Computed values

Q: What does DFT-r2SCAN give for In$_3$NAs$_2$ (#156)?
A: The DOS within ~0.2 eV of E$_F$ is 0.106 states/eV per atom.

Q: What does vdW-DF-C09 give for AuO$_2$F$_6$ (#2) (at 3 GPa)?
A: The atomic volume is 11 Å^3/atom.
Experiment gives AuO2F6 (P-1) at ambient pressure a volume of 13.27 Å³/atom (diffraction).

Task: estimate the PET-OMat-S (machine-learned potential) result for fct CoPt.
Answer: atomic volume 13 Å^3/atom
As measured, it has a volume of 13.34 Å³/atom (diffraction).

Q: What does Stillinger-Weber (force field) give for Cd8SSeTe6 (Pmm2)?
A: The G$_{VRH}$ is 22.41 GPa and the Hill Young's modulus E$_H$ is 57.77 GPa.

Q: What does DFT-PBE give for Ti$_2$NbAlC$_2$ (#156) (at 9 GPa)?
A: The DOS within ~0.4 eV of E$_F$ is 0.318 states/eV per atom.

Q: What does DFT-PBEsol give for Ge$_5$Si$_7$ (#156)?
A: The lattice parameter a is 3.899 angstrom, the cell length c is 19.31 angstrom, the ρ$_{calc}$ is 3.656 g/cm^3 and the mean nearest-neighbour distance is 2.381 angstrom.

Task: estimate the SCAN result for a sheet of GaTe.
Answer: softest optical mode frequency at q = 0 (negative if unstable) 45.93 cm-1

Q: What does GFN1-xTB (tight binding) give for Co$_2$Ni$_2$GeSi$_3$ (#6) (+2% uniaxial strain along [001])?
A: The strain energy is 1.553 meV per atom and the σ$_{uniaxial}$ (tensile > 0) is 2.018 GPa.

Task: estimate the HSE06@PBE result for CdHg$_2$Te$_3$ (#5).
Answer: calculated E$_{gap}$ 1.3 eV

Task: estimate the r²SCAN+D4 result for Cu$_2$AlGaO$_4$ (#44) (-0.5% biaxial strain in the (001) plane).
Answer: average electron effective mass 0.58 m₀

Q: What does DFT-HSE06 give for Ge$_2$Ga$_2$O$_5$ (#164)?
A: The calculated E$_{gap}$ is 1.4 eV.

Q: What does MACE-MPA-0 (machine-learned potential) give for B$_6$Sb (#166)?
A: The G$_{VRH}$ is 86.06 GPa, the Hill Young's modulus E$_H$ is 221.3 GPa, the elastic stiffness c11 is 327.1 GPa, the elastic stiffness c12 is 159.7 GPa, the elastic stiffness c13 is 84.94 GPa and the elastic stiffness c33 is 265.6 GPa.